{"formula": "VTiB2", "sg": "Amm2", "case": "at 10 GPa", "xc": "r²SCAN", "lattice constant a [Å]": 2.965, "lattice constant b [Å]": 3.092, "lattice constant c [Å]": 8.179, "density [g/cm³]": 5.335, "mean distance to the nearest neighbour [Å]": 2.016, "mean distance from the Ti site to its 7 nearest neighbours [Å]": 2.300}
{"formula": "Sc2CH2", "sg": "P-3m1", "case": "+0.5% biaxial strain in the (0001) plane", "xc": "r²SCAN", "lattice constant a [Å]": 3.381, "lattice constant c [Å]": 5.484, "density [g/cm³]": 3.180, "mean distance to the nearest neighbour [Å]": 2.157, "shortest distance from Sc to its first shell of neighbours [Å]": 2.119, "longest distance from Sc to its first shell of neighbours [Å]": 2.309}
{"formula": "HfSiC₂", "sg": "P6₃mc", "case": "external pressure of 10 GPa", "xc": "r²SCAN", "lattice constant a [Å]": 3.302, "lattice constant c [Å]": 10.55, "density [g/cm³]": 7.690, "mean distance to the nearest neighbour [Å]": 1.916, "shortest distance from Hf to its first shell of neighbours [Å]": 2.048, "longest distance from Hf to its first shell of neighbours [Å]": 2.197}
{"formula": "In3GaS3Se3", "sg": "R3", "case": "-3% biaxial strain in the (0001) plane", "xc": "r²SCAN", "lattice constant a [Å]": 6.460, "lattice constant c [Å]": 18.42, "density [g/cm³]": 5.593, "mean distance to the nearest neighbour [Å]": 2.533, "shortest distance from Se to its first shell of neighbours [Å]": 2.616, "longest distance from Se to its first shell of neighbours [Å]": 2.798}
{"formula": "ZrIrCuIn", "sg": "F-43m", "xc": "r²SCAN", "lattice constant a [Å]": 6.471, "density [g/cm³]": 11.32, "mean distance to the nearest neighbour [Å]": 2.802}
{"formula": "NbCo2Al3", "sg": "P4/mmm", "xc": "r²SCAN", "lattice constant a [Å]": 2.837, "lattice constant c [Å]": 9.698, "density [g/cm³]": 6.206, "mean distance to the nearest neighbour [Å]": 2.511, "mean distance from Nb to its 12 nearest neighbours [Å]": 2.850}
{"formula": "AgLiHgSiSe₄", "sg": "I4̄", "xc": "HSE", "lattice constant a [Å]": 5.794, "lattice constant c [Å]": 11.91, "density [g/cm³]": 5.478, "mean distance to the nearest neighbour [Å]": 2.413}
{"formula": "YAl₃", "sg": "R3̄m", "xc": "r²SCAN", "lattice constant a [Å]": 6.001, "lattice constant c [Å]": 7.339, "density [g/cm³]": 3.697, "mean distance to the nearest neighbour [Å]": 2.998, "mean distance from Y to its 12 nearest neighbours [Å]": 2.999, "lab value": "YAl3 (hexagonal, high-temperature): density = 3.6 g/cm³"}
{"formula": "Sr2MnO2Cl2", "sg": "I4/mmm", "case": "-1.6% uniaxial strain along [001]", "xc": "r²SCAN", "lattice constant a [Å]": 4.163, "lattice constant c [Å]": 14.89, "density [g/cm³]": 4.287, "mean distance to the nearest neighbour [Å]": 2.425, "shortest distance from Mn to its first shell of neighbours [Å]": 2.081, "longest distance from Mn to its first shell of neighbours [Å]": 2.081, "lab value": "unstrained Sr2MnO2Cl2 (I4/mmm): a = 4.097, c = 14.994 Å (295 K, synchrotron powder XRD)"}
{"formula": "Cs₂BaZn₂Se₄", "sg": "C2/m", "xc": "r²SCAN", "lattice constant a [Å]": 17.07, "lattice constant b [Å]": 4.355, "lattice constant c [Å]": 8.744, "density [g/cm³]": 4.685, "mean distance to the nearest neighbour [Å]": 2.786, "β of the conventional cell [°]": 112.1}
{"formula": "ordered Mg₀.₄Cd₀.₄Hg₀.₂Te", "sg": "Imm2", "xc": "r²SCAN", "lattice constant a [Å]": 4.629, "lattice constant b [Å]": 23.09, "lattice constant c [Å]": 6.490, "density [g/cm³]": 5.322, "mean distance to the nearest neighbour [Å]": 2.810}
{"formula": "Pb₄CGe₃", "sg": "P4̄m2", "case": "(001) plane strained biaxially by +3%", "xc": "r²SCAN", "lattice constant a [Å]": 4.421, "lattice constant c [Å]": 11.90, "density [g/cm³]": 7.559, "mean distance to the nearest neighbour [Å]": 2.634, "shortest distance from C to its first shell of neighbours [Å]": 2.483, "longest distance from C to its first shell of neighbours [Å]": 2.483}